Crystal  Space group  Case  Theory  Result  experimental value
Mg6Te5Se  C2/m, #12  applied [001]–[010] shear of +3.6%  M05  computed smallest direct gap 2.056 eV  -
Kr  P63/mmc  -  RS-DDH  computed smallest direct gap 11.95 eV  Kr (Fm-3m): band gap 11.59 eV
KLiZnS2  I-4m2, #119  -  PET-MAD-S 1.6 (machine-learned potential)  volume 20.5 Å³ per atom  -
Y3Ru2Al  P4/mmm  on the lattice of Y3Ru2In  PBEsol  computed band gap 0.00 eV  -